First-principles data

AlO(OH) [Pmn21]
functional: Boltzmann equation in the hybrid HSE06
coherence fraction κC/κL at 300 K (HSE06, BTE): 0.91 %
κph anisotropy ratio (max/min, 300 K, HSE06-BTE): 1.83
lattice contribution to the thermal conductivity at 300 K, minimized over direction (Boltzmann equation, HSE06 hybrid functional): 21.10 W/(m·K)
average phonon linewidth-to-frequency ratio at 300 K from the Boltzmann transport equation with HSE06: 0.70 %
direction-averaged lattice thermal conductivity κ_lat at 300 K from the HSE06 phonon BTE: 27.51 W/(m·K)
κl,avg (HSE06, T = 300 K, grain size 20 nm): 12.47 W/(m·K)
lab value: thermal conductivity 10.9 W/(m K) (polycrystal, 295 K, time-domain thermoreflectance)

Sc₂Fe₃Al(101̄0) surface [P6₃/mmc]
functional: r2SCAN meta-GGA
workfunction: 3.6 eV

K2NiF4-type Ba₂ZrO₄(001) surface
functional: r2SCAN+rVV10
ionization energy: 4.0 eV

Er₂Rh₁₂Ge₇(101̄0) surface [P6̄]
functional: r2SCAN meta-GGA
E_surf: 1.8 J/m2

NaAu₂Ga [Pnma]
functional: r2SCAN meta-GGA
frequency of the highest optical mode at q = 0 neglecting LO–TO splitting: 216 cm-1
min. optical phonon freq.: -16 cm-1

CuHg2AlS4 [I-42m], temperature: 300
functional: r2SCAN+rVV10
max. principal κL (300 K, BTE, r2SCAN): 1.03 W/(m·K)
average lattice thermal conductivity κL at 300 K without isotope scattering (Boltzmann transport equation, r2SCAN): 0.86 W/(m·K)
fractional four-phonon contribution to the inverse lifetime of heat-carrying phonons at 300 K from Boltzmann transport theory at the r2SCAN level: 35.7 %
phonon mean-free-path at a normalised accumulated thermal conductivity of 0.5 at 300 K (Peierls–Boltzmann equation, r²SCAN): 4.2 nm
κph,a (300 K, r2SCAN BTE): 1.03 W/(m·K)
component of the lattice thermal conductivity tensor along b at 300 K (DFT-r2SCAN, BTE): 1.03 W/(m·K)

SmNi₂Sb₂ [P4/nmm]
functional: r2SCAN, with independent particles
k (film, λ = 365 nm): 2.09
film n at 365 nm: 2.51

Sr₄GaSn₃ [Pmm2]
functional: r2SCAN+rVV10
modulus of elasticity in shear: 26 GPa
elastic modulus (E): 64 GPa